DFT results

When Nb3W5 (space group Pmm2) is calculated with DFT-r2SCAN, the density of states N(E) averaged over approximately E$_F$ ± 0.2 eV is 0.764 states/eV per atom.

We ran HSEsol on Ag$_5$Hf (space group P4/mmm, no. 123) (+2% biaxial strain in the (001) plane, other dimensions held) and found that its density of states N(E) averaged over approximately E$_F$ ± 0.2 eV is 0.465 states/eV per atom, its energy difference ΔE with respect to the unstrained lattice is 9.633 meV/atom and its average of the two in-plane principal stresses (tension taken as positive) is 4.071 GPa.

When YMg$_3$ (space group Pm-3m, no. 221) is calculated with DFT (LDA), the density of states N(E) averaged over approximately E$_F$ ± 0.2 eV is 0.903 states/eV per atom and the average Fermi velocity is 4.376 10⁵ m/s.

When PdRaI$_6$ (space group R-3m, no. 166) is calculated with HLE17, the density of states N(E) averaged over approximately E$_F$ ± 0.2 eV is 0.366 states/eV per atom.

When Al$_5$Ta$_3$ (space group Fmm2, no. 42) is calculated with DFT-HSE06, the density of states N(E) averaged over approximately E$_F$ ± 0.2 eV is 0.438 states/eV per atom.

We ran DFT-r2SCAN on GaIn$_3$Sb$_4$ (space group R-3m, no. 166) and found that its density of states N(E) averaged over approximately E$_F$ ± 0.2 eV is 0.591 states/eV per atom.

When CsCl-type LiPd is calculated with HSE12s+SOC, the density of states N(E) averaged over approximately E$_F$ ± 0.2 eV is 0.161 states/eV per atom and the average Fermi velocity is 13.96 10⁵ m/s.

We ran HISS+SOC on ZrSi$_2$ (space group P6$_4$22, no. 181) and found that its density of states N(E) averaged over approximately E$_F$ ± 0.2 eV is 0.304 states/eV per atom.

When AlFe (space group Pm-3m, no. 221) is calculated with rSCAN, the density of states N(E) averaged over approximately E$_F$ ± 0.2 eV is 1.065 states/eV per atom, the average Fermi velocity is 3.072 10⁵ m/s, the spin polarisation near the Fermi level is -82.81 % and the largest local spin magnetic moment μ$_{spin}$ is 0.875 μ_B. In experiments on it, the ordered moment is 0 μB (for Fe).

We ran DFT (LDA) on Al$_3$InN$_2$As$_2$ (space group Cm, no. 8) and found that its density of states N(E) averaged over approximately E$_F$ ± 0.2 eV is 0.116 states/eV per atom.

We ran HSEsol on NbMoS3Se (space group P3m1) (-0.75% uniaxial strain along [11-20]) and found that its density of states N(E) averaged over approximately E$_F$ ± 0.2 eV is 0.375 states/eV per atom.

We ran r2SCAN-L on Ga2C (space group P-3m1) and found that its density of states N(E) averaged over approximately E$_F$ ± 0.2 eV is 0.203 states/eV per atom and its average Fermi velocity is 8.690 10⁵ m/s.

When IrGe (space group R-3m) is calculated with WC, the density of states N(E) averaged over approximately E$_F$ ± 0.2 eV is 0.489 states/eV per atom and the average Fermi velocity is 6.381 10⁵ m/s.

We ran DFT (LDA) on MoSnPtS6 (space group Cm) and found that its density of states N(E) averaged over approximately E$_F$ ± 0.2 eV is 0.392 states/eV per atom.

When Ir$_6$WTa (space group P4/mmm, no. 123) is calculated with WC, the density of states N(E) averaged over approximately E$_F$ ± 0.2 eV is 0.426 states/eV per atom.

We ran DFT-HSE06 on Hg$_4$OTe$_3$ (space group P3m1, no. 156) and found that its density of states N(E) averaged over approximately E$_F$ ± 0.2 eV is 0.065 states/eV per atom.